{"compound": "Ba2ZrSnO6", "space_group": "Fm-3m", "method": "hybrid DFT (HSE06)", "theoretical E_gap [eV]": 5.8, "experimental value": "BaZr0.5Sn0.5O3 (alloy, Pm-3m): band gap = 4.2 eV (UV-vis diffuse reflectance at room temperature)"}
{"compound": "rhombohedral HfNbCN", "space_group": "R3m", "method": "DFT (PBEsol)", "mean density of states in a window of roughly ±0.2 eV centred on EF [states/eV per atom]": 0.335, "average Fermi velocity [10⁵ m/s]": 6.587}
{"compound": "B2 AuZn", "space_group": "Pm-3m", "method": "rVV10", "atomic volume [Å^3/atom]": 17, "experimental value": "volume = 15.48 Å³/atom (diffraction)"}
{"compound": "trigonal ZrTi₂N₃", "space_group": "P-3m1", "system": "-1.5% biaxial strain in the (10-10) plane", "method": "PET-OMat-S (machine-learned potential)", "atomic volume [Å^3/atom]": 10}
{"compound": "BiSbS₃", "system": "2D sheet", "method": "TPSS", "conduction band minimum below the vacuum level [eV]": 5.0}
{"compound": "orthorhombic SiGe₇", "space_group": "Amm2", "system": "+1.2% shear strain between [100] and [010]", "method": "DFT (r2SCAN)", "theoretical minimum vertical band gap [eV]": 0.317}
{"compound": "tetragonal NbWO₅", "space_group": "I4mm", "method": "DFT (PBEsol)", "a [Å]": 5.241, "length of lattice vector c [Å]": 9.330, "density [g/cm³]": 4.622, "average distance from each atom to its closest neighbor [Å]": 1.873, "minimum distance from Nb to its nearest neighbors [Å]": 1.902, "distance from Nb to its farthest first-shell neighbor [Å]": 1.936}
{"compound": "tetragonal Ca₃Zr₃Sn₂C₂", "space_group": "P-4m2", "method": "DFT (PBEsol)", "atomic volume [Å^3/atom]": 21}